Calculations on tetragonal AsB2N [P-4m2] (external pressure of 6 GPa) with GFN1-xTB (tight binding) yield an average volume per atom of 9.3 Å^3/atom.

Calculations on NaAsCO [R3m] with GGA-PBE (remark: doubtful: it relaxed to a cell whose proportions differ from the given one's by over 8%) yield an average volume per atom of 33.0 Å^3/atom.

With EAM (force field), we obtain for tetra-auricupride (AuCu) (external pressure of 12 GPa) (remark: doubtful: it relaxed to a cell whose proportions differ from the given one's by over 8%) an average volume per atom of 13.4 Å^3/atom. In the lab, AuCu (P4/mmm) at ambient pressure shows a volume of 14.39 Å³/atom (diffraction).

Calculations on antifluorite sodium oxide (external pressure of 5 GPa) with PBE+D3 yield an average volume per atom of 12.8 Å^3/atom. Measurements on Na2O (Fm-3m) at ambient pressure find a volume of 14.25 Å³/atom (diffraction).

With rigid-ion Morse (force field), we obtain for NaCl-type strontium oxide an average volume per atom of 17.0 Å^3/atom. Experiment gives it a volume of 17.19 Å³/atom (298 K, diffraction).

Calculations on aluminum arsenide (-1% [001] uniaxial strain) with GFN1-xTB (tight binding) yield an average volume per atom of 21.7 Å^3/atom. Measurements on unstrained AlAs (F-43m) find a volume of 22.67 Å³/atom (diffraction).

Calculations on Al2PSb [P3m1] with PBE+D3(BJ) yield an average volume per atom of 24.3 Å^3/atom.

With GGA-PBEsol, we obtain for clausthalite (lead selenide) (-1% [001] uniaxial strain) an average volume per atom of 28.2 Å^3/atom. In experiments on unstrained PbSe (Fm-3m), the volume is 28.67 Å³/atom (298 K, diffraction).

With GGA-PBEsol, we obtain for AlB2N2P [I-4m2] (-1.2% biaxial strain in the (001) plane) an average volume per atom of 9.2 Å^3/atom.

With GFN1-xTB (tight binding), we obtain for wurtzite gallium arsenide an average volume per atom of 24.1 Å^3/atom. Measurements on GaAs (F-43m) find a volume of 22.59 Å³/atom (diffraction).

With PET-OMAD-S (machine-learned potential), we obtain for hexagonal tungsten disilicide an average volume per atom of 13.3 Å^3/atom. In the lab, WSi2 (I4/mmm) shows a volume of 13.48 Å³/atom (diffraction).

Calculations on tetragonal lead bromochloride [P4/nmm] with r²SCAN yield an average volume per atom of 30.1 Å^3/atom.

Calculations on tetragonal AlBP2 [P-4m2] (external pressure of 15 GPa) with PET-OMAD-S (machine-learned potential) yield an average volume per atom of 14.0 Å^3/atom.

Calculations on L12 Pt3Zn [Pm-3m] with GGA-PBE yield an average volume per atom of 15.2 Å^3/atom. As measured, Pt3Zn (Pm-3m) has a volume of 14.75 Å³/atom (diffraction).

Calculations on NbW2CN2 [P-6m2] with r²SCAN yield an average volume per atom of 10.5 Å^3/atom.

With r²SCAN, we obtain for VNbCN [P3m1] an average volume per atom of 9.8 Å^3/atom.